1. Pt4S5Se3 [Cm]: mBJ calculated minimum direct energy gap 1.419 eV
2. PbHgTe2 [R3m], +1.2% biaxial strain in the (0001) plane: HSE06@PBE calculated minimum direct energy gap 1.133 eV
3. CdGa2PbO6 [R-3], at 3 GPa: GLLB-SC calculated minimum direct energy gap 2.706 eV
4. GeSi₃ [Cm, no. 8], -1% axial strain in the [001] direction: PBE0 calculated minimum direct energy gap 1.657 eV
5. HfZrO₄ (HZO) [Pc, no. 7], +2% axial strain in the [010] direction: r²SCAN calculated minimum direct energy gap 4.692 eV
6. Ga₄TeSe₂S [P3m1, no. 156], -4.5% isotropic strain within the (0001) plane: HSE calculated minimum direct energy gap 1.280 eV
7. OsSe₂ (osmium diselenide) [Pnnm, no. 58]: GLLB-SC calculated minimum direct energy gap 1.325 eV
8. ZnSnO₂ [P4mm, no. 99]: LDA calculated minimum direct energy gap 1.785 eV
9. InS (indium monosulfide) [C2/m, no. 12], +3% isotropic strain within the (010) plane: PBE+D3(BJ) calculated minimum direct energy gap 1.085 eV; vs experimental value: unstrained InS (β, orthorhombic): smallest direct gap = 2.58 eV
10. Al₂Ga₃InP₂As₄ [P1, no. 1], +1% axial strain in the [100] direction: GGA-PBEsol calculated minimum direct energy gap 0.948 eV
11. SnO₂ (tin dioxide) [P4₂/mnm, no. 136], constrained to the RuO₂ lattice: r²SCAN calculated minimum direct energy gap 3.633 eV; vs experimental value: unstrained SnO2 (P42/mnm): band gap = 3.5 eV (approximate)
12. CdI2-type hafnium diselenide, ε_biax = -1.5% in the (0001) plane, all other strains zero: PBE+D3(BJ) (remark: doubtful: the gap is so narrow that the bands may be crossed or inverted) calculated minimum direct energy gap 1.159 eV; vs experimental value: unstrained HfSe2 (1T, P-3m1): smallest direct gap = 2.02 eV (reflectivity)
13. Pb₅S₂Se₃ [R3̄m, no. 166]: HSE calculated minimum direct energy gap 0.901 eV
14. Ag₂ClI [P3m1, no. 156]: PBE0 calculated minimum direct energy gap 2.434 eV
15. Si₃N₄ (silicon nitride) [I4̄3d, no. 220], constrained to the Ge₃N₄ lattice: HSE06@PBE calculated minimum direct energy gap 3.864 eV; vs experimental value: unstrained Si3N4 (γ, spinel, Fd-3m): band gap = 5.05 eV (direct)
16. perovskite barium stannate, +1.5% axial strain in the [110] direction: GGA-PBE calculated minimum direct energy gap 1.258 eV; vs experimental value: unstrained BaSnO3 (Pm-3m): smallest direct gap = 3.5 eV (single crystal, onset of direct absorption, approximate, ellipsometry)
17. AlGaSc₂O₆ [P6̄m2, no. 187], -3% isotropic strain within the (0001) plane: HSE calculated minimum direct energy gap 5.461 eV
18. CuAlSn2P4 [I-4]: GGA-PBEsol calculated minimum direct energy gap 0.648 eV
19. In₃P₂As [I4̄m2, no. 119], +1.6% isotropic strain within the (100) plane: HSE calculated minimum direct energy gap 0.799 eV
20. ZnSn₂CaO₄ [I4mm, no. 107]: HSE06@PBE calculated minimum direct energy gap 2.453 eV
21. Zn₃CaO₄ [C2/m, no. 12]: GGA-PBEsol calculated minimum direct energy gap 2.070 eV
22. Ge₂SSe, nanosheet, -1.2% equibiaxial in-plane strain: GGA-PBEsol calculated minimum direct energy gap 1.383 eV
23. Al₃P₂As [P3m1, no. 156], [112̄0]–[11̄00] shear strain: +3.38%: GW (G0W0 from PBE) calculated minimum direct energy gap 3.101 eV
24. TiGe2N4 [R3m]: GGA-PBE calculated minimum direct energy gap 1.395 eV